Simulation summary

Compound; Symmetry; System; measured; Functional; Result
trigonal zirconium(IV) selenide (ZrSe₂); P3̄m1, no. 164; [11̄00] axis strained uniaxially by +2%; "unstrained ZrSe2 (CdI2 type, P-3m1): a = 3.79, c = 6.18 Å; unstrained ZrSe2 (hexagonal, P-3m1): density = 5.48 g/cm³"; PBE+D3(BJ); "unit cell dimension a 3.786 Å; c 5.997 Å; mass density 5.624 g/cc; mean nearest-neighbour (NN) spacing 2.683 Å; distance from selenium to the closest atom in its first coordination shell 2.683 Å; distance from Se to its farthest first-shell neighbor 2.698 Å"
orthorhombic ordered In₀.₄Ga₀.₆Sb; Imm2, no. 44; -; -; r2SCAN meta-GGA; "unit cell dimension a 4.457 Å; b lattice parameter 22.33 Å; c 6.289 Å; mass density 5.560 g/cc; mean nearest-neighbour (NN) spacing 2.689 Å; distance from gallium to the closest atom in its first coordination shell 2.656 Å"
double perovskite barium ferromolybdate; -; P = 4 GPa; Ba2FeMoO6 (double perovskite, Fm-3m) at ambient pressure: a = 8.06 Å; DFT (PBE); "unit cell dimension a 8.066 Å; mass density 6.612 g/cc; mean nearest-neighbour (NN) spacing 2.146 Å; mean Fe-site bond distance (CN = 6) 2.080 Å"
hexagonal BaCu; P6₃/mmc, no. 194; -; a = 4.499, c = 16.25 Å; DFT (PBE); "unit cell dimension a 4.486 Å; c 16.73 Å; mass density 4.574 g/cc; mean nearest-neighbour (NN) spacing 2.964 Å; shortest interatomic distance involving Cu 2.590 Å"
RbB3C5; Amm2; -; -; DFT (PBEsol); "unit cell dimension a 5.713 Å; b lattice parameter 4.910 Å; c 9.535 Å; mass density 2.209 g/cc; mean nearest-neighbour (NN) spacing 1.644 Å"
rhombohedral InSbTe₃; R3m, no. 160; -; -; PBE+D3(BJ); "unit cell dimension a 4.276 Å; c 29.17 Å; mass density 6.680 g/cc; mean nearest-neighbour (NN) spacing 2.985 Å"
cubic Fe₃AlH; Pm3̄m, no. 221; -; -; DFT (PBEsol); "unit cell dimension a 3.635 Å; mass density 6.761 g/cc; mean nearest-neighbour (NN) spacing 1.968 Å; distance from aluminum to the closest atom in its first coordination shell 2.570 Å; distance from Al to its farthest first-shell neighbor 2.570 Å"
hexagonal mercuric sulfide (HgS); P6₃mc, no. 186; P = 12 GPa; HgS (cinnabar, P3121) at ambient pressure: density = 8.1 g/cm³; DFT (PBEsol); "unit cell dimension a 3.962 Å; c 13.04 Å; mass density 8.718 g/cc; mean nearest-neighbour (NN) spacing 2.429 Å; mean Hg-site bond distance (CN = 4) 2.432 Å"
monoclinic Sn₃Ge₂SiN₈; Pm, no. 6; [100] axis strained uniaxially by +0.75%; -; DFT (PBE); "unit cell dimension a 8.333 Å; b lattice parameter 3.249 Å; c 8.298 Å; mass density 5.340 g/cc; mean nearest-neighbour (NN) spacing 1.897 Å; distance from nitrogen to the closest atom in its first coordination shell 1.755 Å"
rhombohedral CrFeO₃; R3̄, no. 148; [0001] axis strained uniaxially by +2.4%; unstrained CrFeO3 (R-3c): density = 5 g/cm³; DFT (PBE); "unit cell dimension a 4.997 Å; c 14.05 Å; mass density 5.110 g/cc; mean nearest-neighbour (NN) spacing 1.943 Å; distance from oxygen to the closest atom in its first coordination shell 1.940 Å; distance from O to its farthest first-shell neighbor 2.264 Å"
rhombohedral germanium(II) sulfide (GeS); R3m, no. 160; (0001) plane strained biaxially by -1.5%; unstrained GeS (amorphous): density = 3.31 g/cm³ (red-brown form, specific gravity); DFT (PBEsol); "unit cell dimension a 3.702 Å; mass density 4.598 g/cc; mean nearest-neighbour (NN) spacing 2.542 Å; distance from sulfur to the closest atom in its first coordination shell 2.542 Å; strain component in the direction normal to (0001) 1.665 %"
trigonal WTiSSe₃; P3m1, no. 156; (0001) plane strained biaxially by -1.5%; -; PBE+D3(BJ); "unit cell dimension a 3.264 Å; c 12.52 Å; mass density 7.196 g/cc; mean nearest-neighbour (NN) spacing 2.489 Å; distance from selenium to the closest atom in its first coordination shell 2.516 Å; distance from Se to its farthest first-shell neighbor 2.542 Å"
orthorhombic ScTaH₂; Pmmm, no. 47; (001) plane strained biaxially by -1.5%; -; DFT (PBEsol); "unit cell dimension a 2.975 Å; b lattice parameter 2.979 Å; c 4.949 Å; mass density 8.630 g/cc; mean nearest-neighbour (NN) spacing 1.915 Å; distance from tantalum to the closest atom in its first coordination shell 1.895 Å"
monoclinic ordered GeS₀.₂₅Se₀.₇₅; Pm, no. 6; P = 2 GPa; -; rev-vdW-DF2; "unit cell dimension a 4.234 Å; b lattice parameter 3.825 Å; c 10.69 Å; mass density 5.365 g/cc; mean nearest-neighbour (NN) spacing 2.531 Å; distance from germanium to the closest atom in its first coordination shell 2.423 Å"
trigonal germanium(IV) nitride (Ge₃N₄); P31c, no. 159; -; a = 8.202, c = 5.941 Å (α), density = 5.25 g/cm³ (α); r2SCAN meta-GGA; "unit cell dimension a 8.223 Å; c 5.945 Å; mass density 5.226 g/cc; mean nearest-neighbour (NN) spacing 1.834 Å; distance from germanium to the closest atom in its first coordination shell 1.826 Å; distance from Ge to its farthest first-shell neighbor 1.851 Å"
monoclinic Hf₂Ti₂NbN₅; Cm, no. 8; [001] axis strained uniaxially by +2%; -; DFT (PBEsol); "unit cell dimension a 9.867 Å; b lattice parameter 4.356 Å; c 7.049 Å; mass density 9.684 g/cc; mean nearest-neighbour (NN) spacing 2.149 Å; distance from nitrogen to the closest atom in its first coordination shell 2.087 Å"
hexagonal Ni₂InAlO₅; P6₃/mmc, no. 194; -; -; PBE+U; "unit cell dimension a 3.298 Å; c 21.95 Å"
monoclinic ZrTiSiGe; Pm, no. 6; (001) plane strained biaxially by -1.5%; -; DFT (PBEsol); "unit cell dimension a 5.114 Å; b lattice parameter 3.690 Å; c 6.891 Å; mass density 6.125 g/cc; mean nearest-neighbour (NN) spacing 2.551 Å; distance from zirconium to the closest atom in its first coordination shell 2.622 Å"
orthorhombic TaVO₅; Pmm2, no. 25; -; -; r2SCAN meta-GGA; "unit cell dimension a 3.719 Å; b lattice parameter 12.41 Å; c 3.931 Å; mass density 5.708 g/cc; mean nearest-neighbour (NN) spacing 1.799 Å; distance from oxygen to the closest atom in its first coordination shell 1.600 Å"
FePtNi6; Fm-3m; -; -; DFT (PBE); "unit cell dimension a 7.210 Å; mass density 10.69 g/cc; mean nearest-neighbour (NN) spacing 2.549 Å; distance from platinum to the closest atom in its first coordination shell 2.549 Å; distance from Pt to its farthest first-shell neighbor 2.549 Å"
CuO; P42/mmc; -1.2% biaxial strain in the (001) plane; unstrained CuO (tenorite, C2/c): density = 6.4 g/cm³; DFT (PBEsol); "unit cell dimension a 2.862 Å; c 5.151 Å; mass density 6.259 g/cc; mean nearest-neighbour (NN) spacing 1.925 Å; distance from copper to the closest atom in its first coordination shell 1.925 Å; distance from Cu to its farthest first-shell neighbor 1.925 Å"
monoclinic AgCu₃As₄S₄; Pm, no. 6; -; -; DFT (PBEsol); "unit cell dimension a 5.494 Å; b lattice parameter 3.794 Å; c 11.45 Å; mass density 5.056 g/cc; mean nearest-neighbour (NN) spacing 2.285 Å; conventional-cell β 90.31 degrees"
rhombohedral RbLaS₂; R3̄m, no. 166; [0001] axis strained uniaxially by -0.8%; unstrained RbLaS2 (R-3m): a = 4.292, c = 22.89 Å (Guinier powder diffraction); DFT (PBEsol); "unit cell dimension a 4.274 Å; c 22.45 Å; mass density 4.046 g/cc; mean nearest-neighbour (NN) spacing 2.998 Å; distance from rubidium to the closest atom in its first coordination shell 3.339 Å; distance from Rb to its farthest first-shell neighbor 3.339 Å"
trigonal MoReS₂Te₂; P3m1, no. 156; [0001] axis strained uniaxially by -0.8%; -; PBE+D3(BJ); "unit cell dimension a 3.286 Å; c 12.77 Å; mass density 8.364 g/cc; mean nearest-neighbour (NN) spacing 2.504 Å; distance from rhenium to the closest atom in its first coordination shell 2.361 Å; distance from Re to its farthest first-shell neighbor 2.361 Å"
orthorhombic ordered W₀.₅Mo₀.₅O₂; Cmmm, no. 65; [010] axis strained uniaxially by +1.5%; -; DFT (PBE); "unit cell dimension a 7.014 Å; b lattice parameter 7.149 Å; c 2.707 Å; mass density 8.412 g/cc; mean nearest-neighbour (NN) spacing 1.994 Å; distance from tungsten to the closest atom in its first coordination shell 1.958 Å"
tetragonal Sr₂RuNbO₆; P4/mmm, no. 123; (001) plane strained biaxially by +3%; -; DFT (PBE); "unit cell dimension a 4.154 Å; c 7.875 Å; mass density 5.686 g/cc; mean nearest-neighbour (NN) spacing 2.160 Å; distance from ruthenium to the closest atom in its first coordination shell 2.007 Å; distance from Ru to its farthest first-shell neighbor 2.077 Å"
orthorhombic Ti₃CN₂; Immm, no. 71; (001) plane strained biaxially by -1.6%; -; DFT (PBE); "unit cell dimension a 2.974 Å; b lattice parameter 4.201 Å; c 9.173 Å; mass density 5.320 g/cc; mean nearest-neighbour (NN) spacing 2.101 Å; distance from titanium to the closest atom in its first coordination shell 2.101 Å"
monoclinic Cd₂InVO₆; C2/m, no. 12; [001] axis strained uniaxially by +1%; -; DFT (PBEsol); "unit cell dimension a 9.378 Å; b lattice parameter 5.543 Å; c 5.460 Å; mass density 6.927 g/cc; mean nearest-neighbour (NN) spacing 1.969 Å; distance from indium to the closest atom in its first coordination shell 2.145 Å"
monoclinic TbMn₂Cu₂Al₈; C2/m, no. 12; -; -; DFT (PBE); "unit cell dimension a 10.10 Å; b lattice parameter 8.810 Å; c 5.155 Å; conventional-cell β 120.1 degrees"
monoclinic Ge₂InSbTe₅; Cm, no. 8; (100) plane strained biaxially by +1.5%; unstrained Ge2InSbTe5 (trigonal, P-3m1): density = 6.4356 g/cm³ (X-ray density from lattice parameters); DFT (PBE); "unit cell dimension a 13.48 Å; b lattice parameter 6.182 Å; c 9.928 Å; mass density 5.618 g/cc; mean nearest-neighbour (NN) spacing 2.810 Å; distance from germanium to the closest atom in its first coordination shell 2.739 Å"
Ca2CoCrO5; Cc; -; -; PBE+U; "unit cell dimension a 15.58 Å; b lattice parameter 5.639 Å; c 5.463 Å; conventional-cell β 110.5 degrees"
Ti2PdNiSi4; Pm; -; -; DFT (PBEsol); "unit cell dimension a 4.728 Å; b lattice parameter 3.711 Å; c 6.306 Å; mass density 5.605 g/cc; mean nearest-neighbour (NN) spacing 2.403 Å; conventional-cell β 92.33 degrees"